DFT (PBEsol) gives 21H-SiC (No. 156) (-2% biaxial strain in the (0001) plane) a mean atomic volume of 10.0 Å^3/atom. When unstrained SiC (R3m) is measured, the volume is 10.36 Å³/atom (diffraction).
DFT (PBEsol) gives Cs2CdSbH (No. 11) a mean atomic volume of 36.8 Å^3/atom.
HSEsol gives Zr2PtSiGe (No. 87) a mean atomic volume of 16.8 Å^3/atom.
SG4 gives SrNiSn2Ge (I4mm) a mean atomic volume of 22.1 Å^3/atom.
DFT (PBEsol) gives Ni3Si4 (No. 12) (-1.2% biaxial strain in the (010) plane) a mean atomic volume of 12.3 Å^3/atom.
r2SCAN+D3(BJ) gives BiCl3 (No. 59) a mean atomic volume of 28.2 Å^3/atom. Experimentally, BiCl3 (Pna21) has a volume of 27.58 Å³/atom (diffraction).
PET-OMat-S (machine-learned potential) predicts that NpSi3 (P4/mmm) (+1.6% biaxial strain in the (001) plane) has a mean atomic volume of 16.4 Å^3/atom.
DFT (PBEsol) gives URhGa5 (P4/mmm) a mean atomic volume of 17.3 Å^3/atom.
GFN1-xTB (tight binding) predicts that In6P4AsSb (No. 156) (-1% biaxial strain in the (0001) plane) has a mean atomic volume of 27.5 Å^3/atom.
r2SCAN meta-GGA predicts that SnGe5 (No. 8) (at 0.5 GPa) has a mean atomic volume of 24.5 Å^3/atom.
DFT (PBEsol) predicts that MnFe (No. 183) (remark: doubtful) has a mean atomic volume of 10.2 Å^3/atom.
r2SCAN+rVV10 gives orthorhombic MnAl6 (-2.4% uniaxial strain along [010]) a mean atomic volume of 14.7 Å^3/atom.
MACE-MPA-0 (machine-learned potential) predicts that PtCo4Ni (No. 156) has a mean atomic volume of 12.1 Å^3/atom.
r2SCAN meta-GGA gives hexagonal La2O2S (+3% biaxial strain in the (0001) plane) a mean atomic volume of 20.5 Å^3/atom. Experimentally, unstrained La2O2S (P-3m1) has a volume of 19.70 Å³/atom (diffraction).
PET-MAD-S 1.6 (machine-learned potential) gives TaCu5 (No. 189) a mean atomic volume of 12.7 Å^3/atom.
DFT (PBEsol) predicts that Sr2CrTaO6 (Fm-3m) (spins ferromagnetic) has a mean atomic volume of 12.1 Å^3/atom.
DFT-LDA gives CoCuSn (I4mm) (at 8 GPa) a mean atomic volume of 12.9 Å^3/atom.
DFT (PBEsol) predicts that CaYZn2Ga2 (No. 164) (+1% biaxial strain in the (0001) plane) has a mean atomic volume of 20.5 Å^3/atom.
r2SCAN+D3(BJ) gives CTe2 (No. 136) (at 0.5 GPa) a mean atomic volume of 34.4 Å^3/atom.
HSE06 hybrid DFT gives SiN (Pnnm) (at 8 GPa) a mean atomic volume of 11.8 Å^3/atom.
MACE-MPA-0 (machine-learned potential) predicts that V8CrTa (C2/m) has a mean atomic volume of 13.7 Å^3/atom.
rev-vdW-DF2 gives Sn2BiNbO6 (R3) (+4.5% uniaxial strain along [11-20]) a mean atomic volume of 17.7 Å^3/atom.
r2SCAN meta-GGA gives NbV4Co5 (No. 123) a mean atomic volume of 11.9 Å^3/atom.
EAM (force field) gives Pt7Pd (No. 225) (+1.5% biaxial strain in the (001) plane) a mean atomic volume of 15.1 Å^3/atom.